First-principles data

[rSCAN] BAlN2 [P-4m2]: volume = 8 Å3/atom
[PBEsol] ordered CdS0.6Se0.4 [R3m]: volume = 26 Å3/atom
[r²SCAN] Pt7IrSi8 [Pm]: volume = 15 Å3/atom
[rev-vdW-DF2] AuTlO2 [P4mm]: volume = 15 Å3/atom
[PBEsol] Al2ScF9 [P4/mmm] (remark: doubtful): volume = 13 Å3/atom
[PBEsol] Pb2CGe [P-4m2]: volume = 25 Å3/atom
[r²SCAN] InNi2Sb [Fm-3m], under an applied pressure of 4 GPa: volume = 15 Å3/atom
[r²SCAN] ThB12 [Fm-3m], -1.2% (111) biaxial strain: volume = 8 Å3/atom
[LDA] Tl4O3 [P21/m]: volume = 19 Å3/atom
[r²SCAN] NiCo2RuSi8 [P4/mmm]: volume = 13 Å3/atom
[PBE] AlCoMnSi [F-43m], -0.75% [111] uniaxial strain: volume = 11 Å3/atom
[PBE] NaTl-type AlLi: volume = 16 Å3/atom
[PET-OMat-S (machine-learned potential)] Zn2Cd2S3Te [P3m1]: volume = 25 Å3/atom
[PET-OMat-S (machine-learned potential)] MnVAs [P4/nmm], +0.75% (100) biaxial strain: volume = 14 Å3/atom [observed: unstrained MnVAs (P4/nmm): volume = 14.97 Å³/atom (diffraction)]
[PBE] BaLaBi2Sb2 [Cm]: volume = 36 Å3/atom
[rVV10] α′-InAg3: volume = 19 Å3/atom [observed: volume = 17.79 Å³/atom (diffraction)]